First-principles data

B4N3As in P3m1, -1.2% biaxial strain in the (0001) plane; DFT (r2SCAN) (remark: doubtful: two programs disagree under PBEsol); unit-cell edge length c 9.355 Å; shortest center-to-vertex distance in the As coordination polyhedron 1.884 Å; distance from As to its farthest first-shell neighbor 2.072 Å; strain along the (0001) plane normal 0.237 %
tetragonal Mg2ZnN2 in #139, +1% [100] uniaxial strain; DFT (r2SCAN); unit-cell edge length c 12.14 Å; ρ 3.950 g cm⁻³; ⟨d_NN⟩ 1.957 Å; shortest center-to-vertex distance in the Zn coordination polyhedron 1.832 Å; distance from Zn to its farthest first-shell neighbor 1.832 Å; ⟨ε_⊥⟩ -0.077 %
tetragonal TiNiSi4 in #123, under biaxial strain of +1.6% in the (100) plane; DFT (r2SCAN); unit-cell edge length c 7.015 Å; ρ 4.073 g cm⁻³; ⟨d_NN⟩ 2.408 Å; shortest center-to-vertex distance in the Ni coordination polyhedron 2.354 Å; distance from Ni to its farthest first-shell neighbor 2.368 Å; strain along the (100) plane normal -1.060 %
trigonal LiSnSb in #156; r2SCAN+rVV10 (remark: doubtful: two programs disagree under rev-vdW-DF2); unit-cell edge length c 5.262 Å
rhombohedral Na2SnGeCl6 in #146, -0.5% [1-100] uniaxial strain; DFT (r2SCAN) (remark: doubtful: two programs disagree under PBEsol); unit-cell edge length c 19.69 Å
tetragonal Mg2AgInSe4 in #121, under biaxial strain of +0.75% in the (100) plane; DFT (r2SCAN); unit-cell edge length c 11.86 Å; ρ 4.469 g cm⁻³; ⟨d_NN⟩ 2.594 Å; shortest center-to-vertex distance in the Ag coordination polyhedron 2.669 Å; distance from Ag to its farthest first-shell neighbor 2.669 Å; strain along the (100) plane normal -1.065 %
orthorhombic Cu3Zn2Al in #65; DFT (r2SCAN) (remark: doubtful: two programs disagree under PBEsol); unit-cell edge length c 2.923 Å
α-Bi2Se3, +2.4% [11-20] uniaxial strain; r2SCAN+D3(BJ); unit-cell edge length c 28.99 Å; ρ 7.444 g cm⁻³; ⟨d_NN⟩ 2.892 Å; shortest center-to-vertex distance in the Bi coordination polyhedron 2.845 Å; distance from Bi to its farthest first-shell neighbor 3.085 Å; ⟨ε_⊥⟩ -0.810 %; vs experiment: unstrained Bi2Se3 (rhombohedral, R-3m): a = 4.14, c = 28.701 Å (300 K, hexagonal setting, powder XRD); unstrained Bi2Se3 (trigonal, R-3m): density 7.4 g/cm³
tetragonal K2Ba2BiSb in #115, under biaxial strain of -0.75% in the (100) plane; DFT (r2SCAN); unit-cell edge length c 16.50 Å; ρ 3.992 g cm⁻³; ⟨d_NN⟩ 3.576 Å; shortest center-to-vertex distance in the Sb coordination polyhedron 3.561 Å; distance from Sb to its farthest first-shell neighbor 3.589 Å; strain along the (100) plane normal 0.630 %
L10 NiFe in #123, -1.5% [100] uniaxial strain; DFT (r2SCAN); unit-cell edge length c 3.555 Å; ρ 8.575 g cm⁻³; ⟨d_NN⟩ 2.479 Å; shortest center-to-vertex distance in the Fe coordination polyhedron 2.479 Å; distance from Fe to its farthest first-shell neighbor 2.517 Å; vs experiment: unstrained NiFe (tetrataenite, P4/mmm): a = 2.533, c = 3.582 Å (X-ray diffraction), density 8.28 g/cm³
MnOsAl in P4/nmm, -2% uniaxial strain along [100]; DFT (r2SCAN); unit-cell edge length c 9.458 Å; ρ 12.11 g cm⁻³; ⟨d_NN⟩ 2.493 Å; shortest center-to-vertex distance in the Al coordination polyhedron 2.484 Å; distance from Al to its farthest first-shell neighbor 2.843 Å; ⟨ε_⊥⟩ 0.684 %
tetragonal Fr2RbH3 in #139, under biaxial strain of -1% in the (100) plane; DFT (r2SCAN); unit-cell edge length c 18.81 Å; ρ 4.679 g cm⁻³; ⟨d_NN⟩ 3.053 Å; shortest center-to-vertex distance in the Rb coordination polyhedron 2.961 Å; distance from Rb to its farthest first-shell neighbor 3.176 Å; strain along the (100) plane normal 0.486 %
AuPO4 in I-4; DFT (r2SCAN) (remark: doubtful: two programs disagree under PBEsol); unit-cell edge length c 4.265 Å
rhombohedral Pb3SnO6 in #148, +1% [11-20] uniaxial strain; DFT (r2SCAN); unit-cell edge length c 14.17 Å; ρ 9.605 g cm⁻³; ⟨d_NN⟩ 2.175 Å; shortest center-to-vertex distance in the Sn coordination polyhedron 2.069 Å; distance from Sn to its farthest first-shell neighbor 2.074 Å; ⟨ε_⊥⟩ -0.319 %
Cs2MgH4 in I4/mmm, -1.6% uniaxial strain along [100]; hybrid DFT (HSE06); unit-cell edge length c 15.01 Å; ρ 3.557 g cm⁻³; ⟨d_NN⟩ 2.309 Å; shortest center-to-vertex distance in the Mg coordination polyhedron 1.944 Å; distance from Mg to its farthest first-shell neighbor 2.162 Å; ⟨ε_⊥⟩ 0.369 %; vs experiment: unstrained Cs2MgH4 (I4/mmm): a = 4.326, c = 14.76 Å (X-ray and neutron powder diffraction at ambient conditions)
tetragonal InBSb2 in #115, +1% [100] uniaxial strain; DFT (r2SCAN); unit-cell edge length c 12.22 Å; ρ 5.907 g cm⁻³; ⟨d_NN⟩ 2.525 Å; shortest center-to-vertex distance in the B coordination polyhedron 2.382 Å; distance from B to its farthest first-shell neighbor 2.404 Å; ⟨ε_⊥⟩ -0.266 %
rhombohedral FrBiBr6 in #148, under biaxial strain of +1.5% in the (11-20) plane; hybrid DFT (HSE06); unit-cell edge length c 9.747 Å; ρ 4.578 g cm⁻³; ⟨d_NN⟩ 2.824 Å; shortest center-to-vertex distance in the Bi coordination polyhedron 2.661 Å; distance from Bi to its farthest first-shell neighbor 2.668 Å
rhombohedral InGaY2N4 in #160, +2.4% [11-20] uniaxial strain; DFT (r2SCAN); unit-cell edge length c 34.72 Å; ρ 5.438 g cm⁻³; ⟨d_NN⟩ 2.114 Å; shortest center-to-vertex distance in the Ga coordination polyhedron 1.925 Å; distance from Ga to its farthest first-shell neighbor 2.161 Å; ⟨ε_⊥⟩ -0.809 %
tetragonal Pb2TiZrO6 in #99; DFT (r2SCAN) (remark: doubtful); unit-cell edge length c 8.562 Å
rhombohedral SiGe in #166, under biaxial strain of +1% in the (11-20) plane; DFT (r2SCAN); unit-cell edge length c 38.86 Å; ρ 3.845 g cm⁻³; ⟨d_NN⟩ 2.406 Å; shortest center-to-vertex distance in the Ge coordination polyhedron 2.421 Å; distance from Ge to its farthest first-shell neighbor 2.466 Å; strain along the (11-20) plane normal -0.416 %
NiAs-type ScTe, -1.5% [11-20] uniaxial strain; DFT (r2SCAN); unit-cell edge length c 6.974 Å; ρ 5.625 g cm⁻³; ⟨d_NN⟩ 2.940 Å; shortest center-to-vertex distance in the Te coordination polyhedron 2.940 Å; distance from Te to its farthest first-shell neighbor 2.949 Å; vs experiment: unstrained ScTe (NiAs type, P63/mmc): a = 4.122, c = 6.735 Å; unstrained ScTe (hexagonal, P63/mmc): density 5.65 g/cm³ (298 K)
T′-La2CuO4, under biaxial strain of -0.75% in the (100) plane; DFT (r2SCAN); unit-cell edge length c 12.53 Å; ρ 6.750 g cm⁻³; ⟨d_NN⟩ 2.204 Å; shortest center-to-vertex distance in the La coordination polyhedron 2.364 Å; distance from La to its farthest first-shell neighbor 2.371 Å; strain along the (100) plane normal 0.690 %; vs experiment: unstrained La2CuO4 (Cmce): density 7.03 g/cm³ (single crystal, annealed in N2); unstrained La2CuO4 (K2NiF4 type, I4/mmm): a = 3.77, c = 13.25 Å
tetragonal Sr2ZnTe2F2 in #115, under biaxial strain of +1.2% in the (100) plane; DFT (r2SCAN); unit-cell edge length c 9.453 Å; ρ 5.183 g cm⁻³; ⟨d_NN⟩ 2.577 Å; shortest center-to-vertex distance in the Te coordination polyhedron 2.670 Å; distance from Te to its farthest first-shell neighbor 2.686 Å; strain along the (100) plane normal -0.632 %
orthorhombic Co2AgAl in #69; DFT (r2SCAN) (remark: doubtful: two programs disagree under PBEsol); unit-cell edge length c 7.388 Å
TaN2F4 in P-1, -1.5% uniaxial strain along [001]; rVV10 (remark: doubtful: a label or description may not fit the structure that was computed); unit-cell edge length c 7.342 Å; ρ 4.060 g cm⁻³; ⟨ε_⊥⟩ 0.181 %
chalcopyrite AgTlSe2, under biaxial strain of -1.5% in the (100) plane; DFT (r2SCAN); unit-cell edge length c 12.09 Å; ρ 6.724 g cm⁻³; ⟨d_NN⟩ 2.649 Å; shortest center-to-vertex distance in the Se coordination polyhedron 2.633 Å; distance from Se to its farthest first-shell neighbor 2.690 Å; strain along the (100) plane normal 2.265 %
rhombohedral CuAgS2C2O6F6 in #146; r2SCAN+D3(BJ) (remark: doubtful: two programs disagree under rVV10); unit-cell edge length c 32.36 Å
rhombohedral BaBiO3, under biaxial strain of +0.75% in the (11-20) plane; DFT (r2SCAN); unit-cell edge length c 15.08 Å; ρ 7.875 g cm⁻³; ⟨d_NN⟩ 2.262 Å; vs experiment: unstrained BaBiO3 (R-3): a = 6.179, c = 15.039 Å (diffraction); unstrained BaBiO3 (orthorhombic): density 7.88 g/cm³
chalcopyrite ZnSnP2 in I-42d, +2.4% biaxial strain in the (100) plane; DFT (r2SCAN); unit-cell edge length c 11.60 Å; ρ 4.414 g cm⁻³; ⟨d_NN⟩ 2.437 Å; shortest center-to-vertex distance in the Sn coordination polyhedron 2.539 Å; distance from Sn to its farthest first-shell neighbor 2.541 Å; strain along the (100) plane normal -2.359 %; vs experiment: unstrained ZnSnP2 (chalcopyrite, I-42d): a = 5.65, c = 11.3 Å (298 K), density 4.527 g/cm³ (X-ray)
KNO3 in R3m, +0.5% biaxial strain in the (10-10) plane; DFT (r2SCAN); unit-cell edge length c 8.735 Å; ρ 2.235 g cm⁻³; ⟨d_NN⟩ 1.565 Å; shortest center-to-vertex distance in the O coordination polyhedron 1.261 Å; distance from O to its farthest first-shell neighbor 1.262 Å; strain along the (10-10) plane normal -0.377 %; vs experiment: unstrained KNO3 (R3m): a = 5.47, c = 8.992 Å (single crystal, 298 K, single-crystal X-ray diffraction); unstrained KNO3 (orthorhombic, Pnma): density 2.109 g/cm³ (289 K)
trigonal Ge3Si2C in #156, under biaxial strain of -0.5% in the (10-10) plane; DFT (r2SCAN); unit-cell edge length c 9.067 Å; ρ 4.386 g cm⁻³; ⟨d_NN⟩ 2.157 Å; shortest center-to-vertex distance in the Si coordination polyhedron 1.885 Å; distance from Si to its farthest first-shell neighbor 2.390 Å; strain along the (10-10) plane normal 0.288 %
trigonal InMnGaF6 in #149, under biaxial strain of +1.5% in the (0001) plane; hybrid DFT (HSE06) (remark: doubtful: two programs disagree under PBEsol); unit-cell edge length c 5.862 Å; ⟨d_NN⟩ 2.040 Å; shortest center-to-vertex distance in the F coordination polyhedron 1.912 Å